rVV10 run on monoclinic Hg3S2Te (C2) finished: calculated bandgap = 0.6 eV
SevenNet-0 (machine-learned potential) run on Nb3W3C2N4 (Cm), +2.25% biaxial strain in the (001) plane finished: strain energy per atom = 8.662 meV atom⁻¹, average of the two in-plane principal stresses (tension taken as positive) = 5.755 GPa
PET-OMAD-S (machine-learned potential) run on rhombohedral Ti3VWC5 (R3m) finished: wavenumber of the lowest-lying optical phonon at the Brillouin zone centre (negative if imaginary) = 91.87 cm⁻¹
DFT-LDA run on rhombohedral K4CdP2 (R-3m), +3% strain along the [0001] axis, no transverse cell relaxation finished: strain energy per atom = 4.053 meV atom⁻¹, uniaxial stress (tension positive) = 1.330 GPa
r2SCAN+rVV10 run on zinc-blende Si0.5Ge0.5 (F-43m) finished: total energy with respect to the Pmm2 structure = 3.20 meV atom⁻¹
GGA-PBEsol run on hexagonal InAlO3 (P63/mmc), external pressure of 1.5 GPa finished: mean atomic volume = 11 A^3/atom
GGA-PBEsol run on LiRuSn4 (I4/mcm) (remark: doubtful: it includes the strain energy of another functional's geometry) finished: enthalpy of formation = -0.3 eV/atom
GGA-PBEsol run on Cs2PdI6 (Fm-3m) (remark: without LO-TO splitting) finished: top zone-centre optical mode = 201 cm⁻¹
PBEsol+U run on rhombohedral AgCrSSe (R3m) finished: m_h* (harmonic average over directions) = 0.457 mₑ, largest local magnetic moment (spin contribution) = 3.173 μB
WC run on trigonal MgCdZnSe3 (P3m1) finished: m_e* = 0.10 mₑ
LAK run on MgSiO3 (Cm) finished: mean atomic volume = 10 A^3/atom; vs measured: MgSiO3 (Pbca): volume = 10.41 Å³/atom (diffraction)
GGA-PBE run on tetragonal BaCuCoAs2 (I-4m2), under biaxial strain of -2% in the (001) plane finished: calculated bandgap = 0.0 eV
SevenNet-l3i5 (machine-learned potential) run on cubic PbTiO3 (Pm-3m) (remark: without LO-TO splitting) finished: top zone-centre optical mode = 469 cm⁻¹; vs measured: PbTiO3 (tetragonal perovskite, P4mm): highest zone-centre phonon = 626.8 cm⁻¹ (ceramic, 300 K, unpolarised Raman)
GGA-PBEsol run on orthorhombic AlCoPtNi (Pmm2) finished: D_calc = 11.47 g/cc, mean distance to the closest neighbouring atom = 2.533 Å, lattice parameter a = 2.668 Å, b lattice parameter = 3.549 Å, length of lattice vector c = 5.193 Å, average Al-site bond length (12 nearest neighbors) = 2.579 Å
GGA-PBE run on monoclinic Zr2SnPtS8 (C2/m) finished: mean atomic volume = 23 A^3/atom
GGA-PBEsol run on monoclinic Mg4TeSeS2 (Cm) (remark: doubtful) finished: m_h* (harmonic average over directions) = 0.640 mₑ
r²SCAN run on trigonal titanium(IV) oxide (P3221) finished: enthalpy of formation = -3.2 eV/atom; vs measured: TiO2 (phase not stated): formation enthalpy = -944.7 kJ/mol, or -3.264 eV/atom (298 K)
GFN1-xTB (tight binding) run on tetragonal In4NPAs2 (P-42m) finished: mean atomic volume = 24 A^3/atom
GGA-PBE run on ordered Hf0.5Zr0.5S2, 2D sheet, uniaxially strained in-plane by +3%, normal to a shortest lattice vector finished: m_h* (harmonic average over directions) = 0.261 mₑ, strain energy per atom = 7.663 meV atom⁻¹, in-plane uniaxial stress (+ tensile, − compressive) = 2.122 N/m
WC run on trigonal Ag5Pb2O6 (P-31m), under biaxial strain of -1% in the (11-20) plane finished: density of electronic states g(E) within roughly 0.4 eV on either side of the Fermi level = 0.118 states/eV per atom
AM05 run on rhombohedral Hf3Ti4N7 (R-3m), external pressure of 8 GPa finished: density of electronic states g(E) within roughly 0.4 eV on either side of the Fermi level = 0.359 states/eV per atom
GGA-PBE run on rhombohedral ordered Mg2Si0.5Ge0.5 (R-3m), under biaxial strain of +0.8% in the (0001) plane finished: strain energy per atom = 1.021 meV atom⁻¹, average of the two in-plane principal stresses (tension taken as positive) = 0.962 GPa
revTPSS run on monoclinic Ga4SbP3As2 (Cm), using the Ga4AlP3As2 cell parameters finished: calculated bandgap = 0.0 eV
GGA-PBEsol run on rhombohedral Nb2IrNiSi2 (R-3m) finished: D_calc = 8.373 g/cc, mean distance to the closest neighbouring atom = 2.466 Å, lattice parameter a = 3.880 Å, length of lattice vector c = 22.50 Å, average Ir-site bond length (6 nearest neighbors) = 2.535 Å
DFT-LDA run on trigonal NiZnSn2 (P-3m1), external pressure of 2.5 GPa (remark: without LO-TO splitting) finished: top zone-centre optical mode = 256 cm⁻¹
GGA-PBEsol run on cubic ordered In0.75Ga0.25Bi (P-43m) finished: D_calc = 7.138 g/cc, mean distance to the closest neighbouring atom = 2.820 Å, lattice parameter a = 6.625 Å, average Bi-site bond length (4 nearest neighbors) = 2.870 Å
GGA-PBEsol run on WMoSe3Te, 2D sheet, +1.5% uniaxial strain along the shortest lattice vector finished: strain energy per atom = 2.255 meV atom⁻¹, in-plane uniaxial stress (+ tensile, − compressive) = 1.582 N/m
DFT-LDA run on rhombohedral zinc tin trioxide (R-3), using the ZnGeO3 cell parameters finished: calculated bandgap = 2.1 eV; vs measured: unstrained ZnSnO3 (R-3): optical gap = 3.7 eV (at an unstated temperature, by optical absorption)
GGA-PBEsol run on trigonal PbSi2CGe2 (P3m1) finished: density of electronic states g(E) within roughly 0.4 eV on either side of the Fermi level = 0.226 states/eV per atom
GGA-PBEsol run on orthorhombic La2PdCoSi4 (Amm2) finished: lattice parameter a = 6.514 Å, b lattice parameter = 3.928 Å, length of lattice vector c = 11.48 Å, D_calc = 6.283 g/cc, mean distance to the closest neighbouring atom = 2.520 Å, shortest Pd–X distance (X in the first shell) = 2.439 Å
r²SCAN run on hexagonal In2GaAlS6 (P-6m2) finished: calculated minimum direct energy gap = 0.770 eV
GFN1-xTB (tight binding) run on r-BN (R3m) finished: elastic constant C33 = 10.53 GPa, elastic constant C44 = 0.44 GPa, ν_VRH = 0.241; vs measured: BN (cubic, F-43m): Poisson's ratio = 0.121 (298 K, isotropic aggregate average from single-crystal elastic constants)